DFT results

MgCdIn4O8 (F-43m) (on the lattice of MgCdGa4O8) was studied in GGA-PBE, where its mean distance to the nearest neighbour equals 1.998 Å and its mean distance from the In site to its 6 nearest neighbours equals 2.098 Å.

Fe3CoB2 (Fmm2) (+0.8% uniaxial strain along [010]) was studied in MACE-MPA-0 (machine-learned potential), where its volume equals 8.9 Å³ per atom.

Within GGA-PBEsol, Cu3Ti-type Cu3Sn (-3% uniaxial strain along [001]) is found to have a volume of 13.8 Å³ per atom. When unstrained Cu3Sn (Pmmn) is measured, the volume is 14.05 Å³/atom (diffraction).

Within PW91, FeNiO2 (Fd-3m) (remark: not the ground state; doubtful: it includes the strain energy of another functional's geometry) is found to have an energy of formation of -0.67 eV per atom.

NbTi3O8 (C2/m) (+2.4% biaxial strain in the (001) plane) was studied in PET-MAD-S 1.6 (machine-learned potential), where its energy relative to the unstrained cell equals 10.28 meV/atom and its mean in-plane stress, positive in tension equals 6.582 GPa.

La2ScLuO6 (Pm) was studied in GGA-PBEsol, where its volume equals 16.0 Å³ per atom.

hafnium titanate (Pmc2_1) (-0.75% biaxial strain in the (100) plane) was studied in AM05, where its mean electron mass equals 1.47 electron masses.

CrMoN2 (P-3m1) was studied in DFT-LDA (remark: doubtful: it includes the strain energy of another functional's geometry), where its energy of formation equals -0.88 eV per atom.

cubic SnTiO3 was studied in GGA-PBE (remark: doubtful), where its mean electron mass equals 0.68 electron masses.

Within WC, MoSn2 (P6222) is found to have a theoretical band gap of 0.19 eV.

Pb9Si7 (Cm) was studied in GGA-PBEsol, where its volume equals 30.7 Å³ per atom.

Within GGA-PBEsol, Ga4Al2Sb2PN3 (Pm) (+0.8% uniaxial strain along [001]) (remark: doubtful) is found to have an energy relative to the unstrained cell of 0.408 meV/atom.

Within r²SCAN, ScVBi2O6 (C2/c) is found to have a largest spin moment on one atom of 1.820 μB.

Within GGA-PBEsol, CsFe2SiAs (I4mm) (+1.5% biaxial strain in the (001) plane, other dimensions held) is found to have a mean distance to the nearest neighbour of 2.552 Å, a shortest distance from Cs to its first shell of neighbours of 3.605 Å and a longest distance from Cs to its first shell of neighbours of 3.723 Å.

Fe4Co3Pt (P4/mmm) was studied in GGA-PBEsol, where its net moment equals 2.12 μB per atom.

stishovite (silicon(IV) oxide) was studied in vdW-DF-cx, where its theoretical smallest direct gap equals 5.542 eV. When it is measured, the optical gap is 8.75 eV (single crystal, 290 K, optical absorption threshold).

Within SCAN, HfMo2N3 (C2/m) (C2/m order with 33% unlike pairs) is found to have a density of states within about 0.4 eV of the Fermi level of 0.346 states/eV per atom.

Within optB88-vdW, BaO (P4/nmm) is found to have a volume of 20.6 Å³ per atom.

Within GGA-PBE, Ni4GeSi (Pmmn) (+0.8% uniaxial strain along [010]) is found to have a longest distance from Ni to its first shell of neighbours of 2.726 Å and a mean transverse strain of -0.166 %.

Li2TaNbS6 (R3) was studied in GGA-PBE, where its mean electron mass equals 0.85 electron masses.

MoSSe (P-6m2) (at 3 GPa) was studied in MS2, where its theoretical band gap equals 0.67 eV. When MoSSe (P3m1) is measured, the band gap is 1.96 eV (film, 1 layer, 13 K, scanning tunnelling spectroscopy).

Within MACE-MPA-0 (machine-learned potential), V2Al5 (P4/mbm) (-1% uniaxial strain along [100]) is found to have an energy relative to the unstrained cell of 1.042 meV/atom and a uniaxial stress, positive in tension of -2.127 GPa.

Re2AuGa (P4/mmm) was studied in vdW-DF-cx, where its density of states within about 0.2 eV of the Fermi level equals 0.755 states/eV per atom and its mean Fermi velocity equals 4.680 10⁵ m/s.

Na4SSe (P4/mmm) (+2% biaxial strain in the (001) plane, other dimensions held) was studied in GGA-PBEsol, where its mean distance to the nearest neighbour equals 2.892 Å, its shortest distance from Na to its first shell of neighbours equals 2.883 Å and its longest distance from Na to its first shell of neighbours equals 3.411 Å.

Ge2SSe (Pmn21) (+1.5% biaxial strain in the (010) plane) was studied in rev-vdW-DF2, where its volume equals 22.8 Å³ per atom.

Within GGA-PBE, magnesium monoxide (+1.5% uniaxial strain along [110]) is found to have a mean electron mass of 0.34 electron masses.

SiGe (Pmma) was studied in GGA-PBEsol, where its bulk modulus equals 82 GPa.

ZrTiS4 (P-3m1) (+5.4% shear strain between [0001] and [1-100]) was studied in HSE (remark: doubtful: the step to a band edge, which was taken from another method's bands, may not hold here), where its theoretical band gap equals 0.72 eV.

K3GdP2O8 (P2_1/m) was studied in PBE+U, where its lattice constant a equals 7.547 Å, its lattice constant b equals 5.727 Å, its lattice constant c equals 9.541 Å and its β of the conventional cell equals 91.10 °. When K3GdP2O8 (P21/m) is measured, a = 7.416, b = 5.625, c = 9.435 Å (295 K, powder X-ray diffraction, on the paper's own axes).

rutile titanium(IV) oxide was studied in SCAN, where its theoretical band gap equals 2.17 eV. Experimentally, it has a band gap of 3.0 eV (rutile).

Within DFT-LDA, tungstic oxide (P-42_1m) is found to have a volume of 13.7 Å³ per atom. Experiment gives WO3 (P21/c) a volume of 13.24 Å³/atom (diffraction).

SrCuMnF7 (C2) was studied in PBE+U, where its largest spin moment on one atom equals 3.840 μB.